DFT results

[r2SCAN with the gap of HSE06, with independent particles] tin(II) bromide (SnBr2) (space group P-3m1): film's extinction coefficient k at 248 nm = 1.53, film's refractive index n at 248 nm = 3.18
[hybrid DFT (HSE06)] BaGeO7Te2 (space group Ama2): calculated band gap = 3.55 eV
[r2SCAN+rVV10] ordered Hg0.25Cd0.75Se (space group Pmn2_1): density = 6.21 g/cm³, energy above competing phases = 11 meV/atom, cohesive energy = 2.54 eV/atom
[r2SCAN+rVV10] Al4Zn3BeSb4Te4 (space group Pm): calculated band gap = 1.52 eV
[hybrid DFT (HSE06)] W2NiS6 (space group P-3m1): calculated band gap = 0.44 eV
[DFT (r2SCAN)] rutile chromium dioxide: formation energy = -2.19 eV per atom; vs experimental value: formation enthalpy -582.8 kJ/mol (298 K)
[DFT (r2SCAN)] Bi8TiF6 (space group P1), (01-1) surface (remark: perhaps lowered by a distortion): surface energy = 0.12 J/m²
[DFT-PBEsol] TcCr3B8 (space group Pm): density = 5.94 g/cm³, energy above competing phases = 33 meV/atom, states at Fermi level = 0.30 per eV per atom
[r2SCAN+rVV10] ordered Ga0.25Al1.75Te3 (space group Pm): volume = 31.8 Å³ per atom
[DFT (r2SCAN)] PdMn3Ag4O6 (space group C2/m): volume = 12.7 Å³ per atom
[r2SCAN+rVV10] Chevrel-phase Mo3Se4: magnetic moment = 0.00 μB per atom
[DFT (r2SCAN)] YSiS3 (space group R-3): volume = 24.8 Å³ per atom
[DFT (r2SCAN)] ordered Hf0.5Zr0.5C (space group R-3m): calculated band gap = 0.00 eV
[DFT-PBEsol] Be2PdRh(210) slab (space group Fm-3m): work function = 4.63 eV
[Meep, on r2SCAN with the gap of HSE06] ZnGe2Cl6 (space group P-31m): wire-grid extinction ratio at 193 nm = 46.1 dB, wire-grid transmittance at 193 nm = 27 %
[HSE06 with spin-orbit coupling] SnGeTeS (space group R3m): share of Rashba's pattern in the valence edge's spins in HSE06 = 100 %
[DFT (r2SCAN)] Pt2Co5(112) slab (space group C2/m): surface energy = 1.91 J/m²
[Boltzmann equation in r2SCAN] AlSCl (space group P2_13), temperature: 300: mean lattice thermal conductivity in r2SCAN at 300 K = 0.54 W/(m K), lattice thermal conductivity in its worst direction at 300 K by the Boltzmann equation in r2SCAN = 0.54 W/(m K), ratio of the best direction's lattice thermal conductivity to the worst's at 300 K by the Boltzmann equation in r2SCAN = 1.00, mean width of the phonons, as a share of their frequency, at 300 K by the Boltzmann equation in r2SCAN = 2.60 %, share of the lattice thermal conductivity that is tunnelling between modes at 300 K by the Boltzmann equation in r2SCAN = 36.00 %
[ensemble Monte Carlo (on r2SCAN's valleys corrected by HSE06)] Zn3TeSe2 (space group Imm2), bands: hse06, direction: fastest, kelvin: 300, field: 100, length: 50: maximum drift velocity of electrons = 1.61 10⁷ cm/s, field at which electrons reach 90% of their maximum velocity = 18 kV/cm, field at the electrons' peak velocity = 23 kV/cm, fall of the electrons' velocity between the field of its maximum and twice that field = 31 %, drift velocity of electrons at 100 kV/cm = 0.73 10⁷ cm/s, mean energy of electrons at 100 kV/cm = 1.123 eV
[hybrid DFT (HSE06)] MgSeO4 (space group Cmcm): volume = 11.9 Å³ per atom
[a learned potential, on a structure that the potential relaxed and DFT didn't] germanium selenide (GeSe) (space group P6_3mc): volume by a learned potential, on a structure that it relaxed and DFT didn't = 29.70 Å³ per atom, formation energy by a learned potential, on a structure that it relaxed and DFT didn't = -0.132 eV per atom, energy above rivals by a learned potential, on a structure that it relaxed and DFT didn't = 120 meV per atom; vs experimental value: GeSe (Pnma): volume 22.91 Å³/atom (diffraction), formation enthalpy -50.3 kJ/mol (298.15 K)
[DFT (r2SCAN)] SnScTe(001) slab (space group P4/nmm): surface energy = 0.38 J/m²
[r2SCAN+rVV10] CuNOF4 (space group C2/m): magnetic moment = 0.00 μB per atom
[r2SCAN+rVV10] In3Li2NaSe3S3 (space group P31m): formation energy = -1.02 eV per atom
[DFT (r2SCAN)] NbKO2(0001) slab (space group P6_3/mmc): ionization energy = 2.70 eV
[strained cells' stresses (r2SCAN)] Sn3RhCo3Ge3Te6 (space group R-3): longitudinal modulus, as AMSET was given it = 159 GPa
[r2SCAN+rVV10] Ga2LiAsTe2 (space group Cmc2_1): density = 4.93 g/cm³, energy above competing phases = 33 meV/atom, cohesive energy = 3.22 eV/atom
[DFT (r2SCAN)] Al2CaSiS6 (space group Cmce): magnetic moment = 0.00 μB per atom
[DFT (r2SCAN)] TlSn2Br5 (space group I4/mcm), (101) surface: surface energy = 0.11 J/m²
[DFT (r2SCAN)] BeTiSi (space group P6_3/mmc): shear modulus = 110 GPa, Young's modulus = 262 GPa
[an independent-particle absorption spectrum (r2SCAN, shifted to HSE06+D3's gap)] AlZn4SbTe4 (space group R3m): calculated height of the onset of absorption above the band gap = 0.24 eV
[r2SCAN+U] KV4O9 (space group Pc) (remark: the magnetic order is undecided): magnetic moment = 0.07 μB per atom